{"compound": "LaFeLu2O6", "space_group": "Amm2", "method": "CHGNet 0.3.0 (machine-learned potential)", "wavenumber of the lowest-lying optical phonon at the Brillouin zone centre (negative if imaginary) [cm⁻¹]": 65.11}
{"compound": "ZrHf3O8", "space_group": "Cmmm", "system": "+5.4% shear strain between [001] and [100]", "method": "PBEsol", "average electron effective mass [m0]": 0.80}
{"compound": "cubic LiBiHfTiO6", "space_group": "F-43m, No. 216", "system": "at 9 GPa", "method": "r²SCAN", "a [Å]": 7.804, "calculated density [g cm⁻³]": 7.522, "average nearest-neighbor distance ⟨dNN⟩ [Å]": 2.083}
{"compound": "Au (gold)", "method": "PBE+D3", "elastic tensor component C44 [GPa]": 30.92, "Voigt-Reuss-Hill Poisson ratio ν_VRH": 0.445, "vL (polycrystal) [km s⁻¹]": 3.048, "shear sound speed (polycrystalline) [km s⁻¹]": 0.960, "Debye temperature ΘD from the average sound velocity [K]": 126.1, "observed": "C44 42.2 GPa (fcc), Poisson's ratio 0.42 (fcc), longitudinal speed of sound 3.24 km/s (approximate), transverse speed of sound 1.2 km/s (polycrystal, 295 K), Debye temperature 170 K (fcc)"}
{"compound": "hexagonal CeAuSn", "space_group": "P63mc, No. 186", "system": "-1% uniaxial strain along [0001]", "method": "PET-OMat-S (machine-learned potential)", "average volume per atom [Å3/atom]": 25.5, "observed": "unstrained CeAuSn (P63mc): volume 24.89 Å³/atom (diffraction)"}
{"compound": "CoCuAl2", "space_group": "P4/mmm", "system": "at 5 GPa", "method": "PBE", "relative volume variation [%]": -3.264}
{"compound": "Al2AsSb", "space_group": "P3m1", "system": "-2% biaxial strain in the (0001) plane", "method": "PBEsol", "remark": "without LO-TO splitting", "highest Γ-point phonon frequency [cm⁻¹]": 364}
{"compound": "Zn3Cd3Sb4", "space_group": "P-42m", "system": "at 6 GPa", "method": "HSE06", "calculated Eg [eV]": 0.00}